Compound  Space group  Case  Theory  Remark  Result  experiment
siderite (FeCO3)  R-3c  -  HSEsol  of the electrons alone, at long wavelengths  index of refraction 1.81; birefringence Δn 0.225  refractive index = 1.789 (calcite type, geometric mean of ordinary (twice) and extraordinary indices), size of the birefringence = 0.234 (siderite, at 589 nm)
cubic BaF2  Fm-3m  -  r²SCAN+D3  -  mean atomic volume 20 Å^3/atom  volume = 19.86 Å³/atom (diffraction)
cesium antimonide (Cs2Sb)  Pnma  -  DFT (PBE)  it relaxed far from the starting structure  calculated lowest direct bandgap 0.11 eV  -
Bi2Mo3O12  P21/c  -  DFT-LDA  -  optical permittivity ε_opt 6.04  -
perovskite KNiF3  Pm-3m  -  vdW-DF-cx  -  formation energy -2.2 eV/atom  -
delafossite AgInO2  R-3m  -  rev-vdW-DF2  -  mean atomic volume 15 Å^3/atom  volume = 14.63 Å³/atom (diffraction)
rock-salt SrSe  Fm-3m  -  revPBE+D3  -  static k value 11  static permittivity = 8.5
Cs2 O12 Te1 W3  P63  -  r²SCANh  -  static k value 20  -
Tl6SI4  P4/mnc  -  HSE06 hybrid DFT  -  calculated lowest direct bandgap 2.37 eV  band gap = 2.04 eV
wolframite-type MgWO4  P2/c  -  MS2  -  C33 295 GPa; C44 77.0 GPa; C66 46.2 GPa  -
C15 NbCo2  Fd-3m  -  DFT-LDA  -  mean atomic volume 12 Å^3/atom  volume = 12.95 Å³/atom (diffraction)
gamma-Si3N4  Fd-3m  on the r2SCAN structure  B3LYP  -  calculated lowest direct bandgap 5.36 eV  band gap = 4.8 eV (c (cubic))
La2 O2 Te1  I4/mmm  on the r2SCAN structure  B3LYP  -  calculated bandgap energy 3.3 eV  -
monoclinic SrCrO4  -  -  rev-vdW-DF2  -  mean atomic volume 14 Å^3/atom  volume = 14.26 Å³/atom (diffraction)
hcp Cd  P63/mmc  -  r²SCAN, Reuss's bound, as under hydrostatic pressure  -  bulk modulus K 38 GPa  bulk modulus = 46.7 GPa (298 K, isothermal)
Cs2HgCl4  Pnma  -  vdW-DF3-opt2  -  formation energy -1.6 eV/atom  -
D022 VAl3  I4/mmm  -  r²SCANh  -  total magnetic moment per atom 0.0 Bohr magnetons per atom  -
Rb3Ta2AsS11  Cc  on the r2SCAN+rVV10 structure  G₀W₀@PBE  -  calculated lowest direct bandgap 3.17 eV  optical gap = 2.21 eV (powder, electronic absorption spectroscopy)
scandium chloride (ScCl3)  R-3  -  rVV10  -  calculated lowest direct bandgap 3.68 eV  -
rock-salt VN  Fm-3m  -  B3LYP  -  calculated lowest direct bandgap 1.89 eV  -
Heusler Ru2VSi  -  -  PBE0  in its own antiferromagnetic order  total magnetic moment per atom 0.0 Bohr magnetons per atom  -
phenacite-type Zn2GeO4  -  -  MS2  -  mean atomic volume 13 Å^3/atom  volume = 13.41 Å³/atom (diffraction)
O1 S6 Sn2 Sr2 Zn1  P-421m  -  BEEF-vdW  -  calculated lowest direct bandgap 2.02 eV  band gap = 3.52 eV
Mn7SiO12  I41/acd  -  r2SCAN meta-GGA  -  C33 316 GPa; C44 78.0 GPa; C66 48.1 GPa  -
uranium silicide (USi3)  Pm-3m  -  BLYP  -  formation energy -0.1 eV/atom  formation enthalpy = -130.6 kJ/mol (298 K)
brownmillerite-type Sr2Co2O5  Ima2  -  PBE0  -  spin moment per Co atom 2.92 Bohr magnetons; spin moment per O atom 0.29 Bohr magnetons  ordered moment = 3.12 μB (for Co, give or take 0.13, the larger of two, on the octahedral site, at 10 K, by neutron diffraction, on a powder)
hexagonal Na3Sb  -  -  revPBE+D3  -  calculated lowest direct bandgap 0.71 eV  band gap = 1.1 eV (hexagonal, n-type photocathode)
γ-CuBr  -  -  r²SCAN+rVV10  -  formation energy -0.3 eV/atom  formation enthalpy = -105 kJ/mol (single crystal, 298.15 K)
orthorhombic Ag2SO4  Fddd  -  vdW-DF3-opt2  -  calculated bandgap energy 1.1 eV  band gap = 3.86 eV (orthorhombic, powder, 300 K, UV-vis-NIR diffuse reflectance)
B2 TlBr  -  -  r²SCAN+D3  -  TO phonon frequency at Γ 40.6 cm^-1  zone-centre TO phonon = 43 cm⁻¹ (table mostly at 300 K)
cesium silver fluoride (Cs2AgF4)  Cmce  -  vdW-DF2  -  calculated lowest direct bandgap 0.82 eV  -
α-Nb2C  Pnma  -  MACE-MPA-0 (a learned potential that was trained on PBE), at its own relaxed structure and not DFT's  -  formation energy -0.5 eV/atom  Nb2C (β, hexagonal): formation enthalpy = -195.1 kJ/mol (298 K)